Within DFT-HSE06, spinel MgSc2Se4 is found to have a calculated bandgap of 2.03 eV. Experimentally, it has an optical gap of 2.3 eV (a weak edge, below a stronger one near 2.8 eV, at 295 K, from a Tauc plot of absorption, on a powder).

Fe2ZrS7 [Cm] was studied in r2SCAN+rVV10, where its calculated bandgap equals 0.00 eV.

the lanthanum bismuth scandium oxide LaBi2ScO6 [P-1] was studied in r2SCAN+rVV10, where its calculated bandgap equals 2.95 eV.

Within DFT-r2SCAN, the scandium magnesium silicide Sc4MgSi2 [P-1] is found to have a calculated bandgap of 0.00 eV.

Within an optimally tuned hybrid with spin-orbit coupling, the calcium cadmium oxide Ca2CdO3 [I4/mmm] is found to have a calculated bandgap of 3.78 eV.

intermetallic HfTiCrMn3 [R3m] was studied in DFT-r2SCAN, where its calculated bandgap equals 0.00 eV.

Within DFT-HSE06, B6C2F12 [R-3] is found to have a calculated bandgap of 8.31 eV.

Ra2Sr2Ag2PbBi2Te6 [R-3m] was studied in r2SCAN+rVV10 (remark: without spin-orbit coupling), where its calculated bandgap equals 0.00 eV.